| Compound | Space group | System | Method | Remark | Result | experimental value |
|---|---|---|---|---|---|---|
| CsCdP₃O₆ | R3 | - | DFT (PBEsol) | - | Debye temperature from elastic constants 294.6 K | - |
| ferberite (iron tungstate) | P2/c | ↑↓↑↓ spin stacking of (001) planes | LAK | - | largest atomic spin magnetic moment 3.767 μ_B | FeWO4 (P2/c): ordered moment 4.75 μB (for Fe, 30 K, neutron powder diffraction) |
| PbTl₂GeTe₂ | - | sheet, -2.4% uniaxial strain along the shortest lattice vector | DFT (PBEsol) | - | energy difference ΔE with respect to the unstrained lattice 2.762 meV/atom; uniaxial stress (tension positive) -1.274 N/m | - |
| CsPbClBr₂ | P4/mmm | - | PET-OMAD-S (machine-learned potential) | - | G_VRH 7.70 GPa; Young's modulus (Voigt–Reuss–Hill average) 20.67 GPa; second-order elastic constant C11 51.85 GPa; second-order elastic constant C12 5.74 GPa; second-order elastic constant C13 7.04 GPa; second-order elastic constant C33 53.87 GPa | - |
| K3SbTe4 | I-43m | - | PBE+D4 | - | formation energy from the elements -0.6 eV/atom | - |
| Ba₂TiRuO₆ | P4/mmm | -2% isotropic strain within the (001) plane | DFT (PBEsol) | - | electronic DOS in a window of about ±0.2 eV centered on the Fermi energy 0.354 states/eV per atom; largest atomic spin magnetic moment 0.002 μ_B; average in-plane stress (tensile positive) -8.225 GPa | - |
| ordered Mg₀.₆Zn₀.₄O | R-3m | - | rigid-ion Morse (force field) | without LO-TO splitting | highest-frequency Γ mode without LO–TO splitting 722 cm^-1 | - |
| In2S3 | I41/amd | - | MACE-MPA-0+D3(BJ) (machine-learned potential) | - | volume per atom 24 Å3/atom | volume 23.49 Å³/atom (293 K, diffraction) |
| Si₃CO₈ | C2 | - | DFT (PBEsol) | - | orientationally averaged effective hole mass (harmonic average) 2.181 m0; G_VRH 49.23 GPa; Young's modulus (Voigt–Reuss–Hill average) 97.65 GPa | - |
| MgInS₂I | P2/m | - | PBE+D3(BJ) | doubtful | orientationally averaged effective hole mass (harmonic average) 0.799 m0 | - |
| La3TiAl2O9 | P4/mmm | +1% uniaxial strain along [110] | DFT (PBE) | - | calculated band gap 0.0 eV | - |
| NaTlCr₄O₈ | Pmmn | - | PBE+U | - | volume per atom 12 Å3/atom | - |
| FeCl2 | C2/m | on the lattice of MnCl2 | rVV10 | - | calculated band gap 0.0 eV | - |
| YHF₂ | P4/mmm | - | DFT-LDA | - | formation energy from the elements -3.0 eV/atom | - |
| lithium metasilicate | Cmc2₁ | - | SevenNet-l3i5 (machine-learned potential) | - | volume per atom 10 Å3/atom | volume 9.83 Å³/atom (298 K, diffraction) |
| Zr₄Al₂CN | P312 | - | PET-OMat-S (machine-learned potential) | - | G_VRH 84.61 GPa; Young's modulus (Voigt–Reuss–Hill average) 206.8 GPa; highest Γ-point phonon frequency of the simulation cell 581.1 cm^-1; total energy with respect to the P-3m1-ordered phase -17.45 meV/atom | - |
| ordered Hf₀.₇₅Ti₀.₂₅O₂ | Amm2 | in the Hf₃ZrO₈ lattice | DFT (PBEsol) | - | calculated band gap 2.6 eV | - |
| BiScSTe₂ | - | sheet, +2% equibiaxial in-plane strain | DFT (PBEsol) | - | calculated minimum direct band gap 0.821 eV | - |
| antifluorite sodium oxide | - | - | B3LYP | - | calculated minimum direct band gap 3.709 eV | - |
| SnGe₂Se₃ | P-3m1 | +1% isotropic strain within the (0001) plane | DFT (PBEsol) | - | energy difference ΔE with respect to the unstrained lattice 1.428 meV/atom; average in-plane stress (tensile positive) 0.981 GPa | - |
| cubic BTO | - | uniaxially strained by +1% along [110] | PW91+U | - | electron effective mass 0.67 m0 | BaTiO3 (P4mm): electron mass 6.5 m_e (n-type) |
| ordered HgSe₀.₅Te₀.₅ | R3m | - | DFT (PBEsol) | - | lattice parameter along the a axis 4.481 Å; unit-cell parameter c 21.93 Å; crystallographic density D_x 7.937 g/cc; mean nearest-neighbor separation 2.700 Å | - |
| delta′-dititanium nitride | - | - | DFT (PBEsol) | - | lattice parameter along the a axis 4.112 Å; unit-cell parameter c 8.780 Å; crystallographic density D_x 4.909 g/cc; mean nearest-neighbor separation 2.034 Å; minimum distance from N to its nearest neighbors 2.034 Å; first-shell N bond distance (max.) 2.062 Å | a = 4.14, c = 8.805 Å (δ', 298 K, nominal composition, outside single-phase range); Ti2N (P42/mnm): density 4.913 g/cm³ (X-ray density) |
| PbHgS₂ | R3m | at 1.5 GPa | DFT-LDA | - | calculated minimum direct band gap 0.911 eV | - |
| β-manganese dioxide | P4₂/mnm | - | DFT (PBE) | not the ground state | largest atomic spin magnetic moment 2.710 μ_B | ordered moment 2.34 μB (for Mn) |
| ordered Cd₀.₅Zn₀.₅S₀.₇₅Se₀.₂₅ | P3m1 | -1.5% isotropic strain within the (0001) plane | DFT (PBEsol) | - | lattice parameter along the a axis 3.935 Å; unit-cell parameter c 13.33 Å; crystallographic density D_x 4.931 g/cc; mean nearest-neighbor separation 2.406 Å; minimum distance from Zn to its nearest neighbors 2.301 Å; first-shell Zn bond distance (max.) 2.441 Å | - |
| ErZrC₂ | R-3m | - | SevenNet-0 (machine-learned potential) | - | volume per atom 15 Å3/atom | - |
| indium phosphide | - | +0.5% isotropic strain within the (001) plane | GW (G0W0 from PBE) | - | calculated band gap 0.8 eV | unstrained InP (cubic (-43m), F-43m): band gap 1.35 eV |
| V₃WS₄Se₄ | P-6m2 | - | PBE+D3(BJ) | - | electronic DOS in a window of about ±0.4 eV centered on the Fermi energy 0.370 states/eV per atom; spin polarization near E_F -13.87 %; largest atomic spin magnetic moment 0.777 μ_B | - |
| PdFe₂ | C2/m | - | DFT (PBE) | not the ground state; doubtful: it includes the strain energy of another functional's geometry | formation energy from the elements 0.1 eV/atom | - |
| NbMoCSi | Pmm2 | - | r2SCAN meta-GGA | - | crystallographic density D_x 7.205 g/cc; mean nearest-neighbor separation 2.317 Å | - |
| RbHgF₃ | Pm-3m | +3% isotropic strain within the (001) plane | DFT-LDA | - | calculated band gap 0.3 eV | - |